First-principles data

crystal; symmetry; case; functional; remark; result; experiment
RbSbF6; R-3; +2.4% biaxial strain in the (10-10) plane; PBEsol; -; "lattice constant c 7.927 Å; density 3.894 g/cm³; mean distance to the nearest neighbour 2.034 Å; shortest distance from Sb to its first shell of neighbours 1.909 Å; longest distance from Sb to its first shell of neighbours 1.911 Å; strain normal to the (10-10) plane -0.961 %"; unstrained RbSbF6 (R-3): c = 7.861 Å (single crystal, single-crystal X-ray diffraction)
AlGa2InO6; R3; uniaxially strained by -1% along [11-20]; PBEsol; -; "lattice constant c 13.62 Å; density 6.237 g/cm³; mean distance to the nearest neighbour 1.926 Å; shortest distance from Ga to its first shell of neighbours 1.934 Å; longest distance from Ga to its first shell of neighbours 2.122 Å; mean transverse strain 0.328 %"; -
AuInPdSn; P3m1; -; PBEsol; doubtful; lattice constant c 5.484 Å; -
C3Hf4N4Zr3; I4mm; uniaxially strained by +1% along [100]; PBE; -; "lattice constant c 32.28 Å; density 10.38 g/cm³; mean distance to the nearest neighbour 2.288 Å; shortest distance from C to its first shell of neighbours 2.261 Å; longest distance from C to its first shell of neighbours 2.317 Å; mean transverse strain -0.218 %"; -
KLi2NaSe2; P4mm; +1% (001) biaxial strain; PBE; doubtful; lattice constant c 7.107 Å; -
O9Pb3SnTi2; P4mm; +2% (100) biaxial strain; PBEsol; -; "lattice constant c 12.68 Å; density 8.224 g/cm³; mean distance to the nearest neighbour 2.045 Å; shortest distance from Pb to its first shell of neighbours 2.493 Å; longest distance from Pb to its first shell of neighbours 3.215 Å; strain normal to the (100) plane -1.565 %"; -
AsB; P63/mmc; -; rev-vdW-DF2; doubtful; lattice constant c 7.325 Å; -
Fe6CoPdNi2; P4mm; +1.5% uniaxial strain along [100]; PBEsol; -; "lattice constant c 16.14 Å; density 8.938 g/cm³; mean distance to the nearest neighbour 2.459 Å; shortest distance from Co to its first shell of neighbours 2.400 Å; longest distance from Co to its first shell of neighbours 2.680 Å; mean transverse strain -0.519 %"; -
TiVO3; R-3; +1% biaxial strain in the (11-20) plane; PBE; -; "lattice constant c 14.20 Å; density 4.659 g/cm³; mean distance to the nearest neighbour 1.963 Å; shortest distance from V to its first shell of neighbours 2.064 Å; longest distance from V to its first shell of neighbours 2.082 Å; strain normal to the (11-20) plane -1.009 %"; -
Sr2CdFeO4; I4/mmm; -1.6% biaxial strain in the (100) plane; PBEsol; -; "lattice constant c 6.590 Å; density 6.142 g/cm³; mean distance to the nearest neighbour 2.099 Å; shortest distance from Cd to its first shell of neighbours 2.223 Å; longest distance from Cd to its first shell of neighbours 2.223 Å; strain normal to the (100) plane 0.770 %"; -
Al10MoW; P312; +1% (10-10) biaxial strain; PBE; -; "lattice constant c 8.974 Å; density 4.844 g/cm³; mean distance to the nearest neighbour 2.773 Å; shortest distance from Mo to its first shell of neighbours 2.769 Å; longest distance from Mo to its first shell of neighbours 2.855 Å; strain normal to the (10-10) plane -0.507 %"; -
CdPbTe2; R-3m; -0.5% (11-20) biaxial strain; PBEsol; -; "lattice constant c 21.32 Å; density 8.036 g/cm³; mean distance to the nearest neighbour 3.040 Å; shortest distance from Te to its first shell of neighbours 2.991 Å; longest distance from Te to its first shell of neighbours 3.196 Å; strain normal to the (11-20) plane 0.500 %"; -
Mn3Cu3HgAl5; P4mm; -; PBEsol; doubtful; lattice constant c 19.99 Å; -
HgS2Zn; R3m; -0.8% (11-20) biaxial strain; PBEsol; -; "lattice constant c 19.50 Å; density 6.220 g/cm³; mean distance to the nearest neighbour 2.368 Å; shortest distance from Zn to its first shell of neighbours 2.299 Å; longest distance from Zn to its first shell of neighbours 2.382 Å; strain normal to the (11-20) plane 0.809 %"; -
GeHfO6Zn2; R3; -; PBEsol; doubtful; "lattice constant c 13.75 Å; mean distance from the Hf site to its 6 nearest neighbours 2.074 Å"; -
O2Si; Ima2; -; PBEsol; -; "lattice constant c 5.143 Å; density 1.827 g/cm³; mean distance to the nearest neighbour 1.616 Å; shortest distance from Si to another atom 1.609 Å"; O2Si (hexagonal quartz-like): density 2.65 g/cm³